PBEsol gives ordered Zr0.5Ti0.5Si in Pmmn (at the lattice parameters of ZrTiGe2) a mean nearest-neighbor separation of 2.647 Å and an average of the 8 shortest interatomic distances from the Si site of 2.712 Å.

PBE predicts that CuSn in P63/mmc (on the lattice of AuSn) has a calculated electronic band gap of 0.00 eV.

LDA gives Hf2Ta3N5 in Amm2 a volume of 10.8 A^3/atom.

PET-MAD-S 1.6 (machine-learned potential) predicts that NbMn in R-3m (+3% shear strain between [1-100] and [0001]) has an energy difference ΔE with respect to the unstrained lattice of 1.750 meV/atom and a tangential stress of 1.139 GPa.

PBE+D3(BJ) predicts that ordered Zn0.5Hg0.5I2 in P-4m2 ([100] axis strained uniaxially by -0.8%) has a volume of 37.6 A^3/atom.

SCAN predicts that SnPb4S3Te2 in I4mm (under biaxial strain of +3% in the (001) plane, other dimensions fixed) has a calculated E_g^dir of 0.340 eV.

PET-OMat-S (machine-learned potential) gives GaPt2 in P-62m a bulk elastic modulus of 195 GPa.

PBE gives BeHg2MgO4 in Pmmm (3 GPa) a lattice parameter a of 3.184 Å, a lattice parameter b of 4.643 Å, a cell length c of 6.513 Å, a ρ_calc of 8.597 g cm⁻³, a mean nearest-neighbor separation of 2.218 Å and an average of the 6 shortest interatomic distances from the Be site of 2.186 Å.

SevenNet-l3i5 (machine-learned potential) gives CTiO4 in Pmn21 a formation energy from the elements of -1.51 eV per atom.

PBE predicts that MoZr2C2N in P3m1 has a density of states N(E) averaged over approximately E_F ± 0.2 eV of 0.367 states/eV per atom.

GW (G0W0@PBE) predicts that magnesium germanium nitride in R-3m ([0001] axis strained uniaxially by +1.6%) has a calculated E_g^dir of 3.742 eV. Experimentally, MgGeN2 (Pna21) has a band gap of 4.28 eV (film, optical transmittance).

MEAM (force field) predicts that titanium nitride (under biaxial strain of +3.6% in the (001) plane) has a volume of 10.2 A^3/atom. In the lab, unstrained TiN (Fm-3m) shows a volume of 9.51 Å³/atom (diffraction).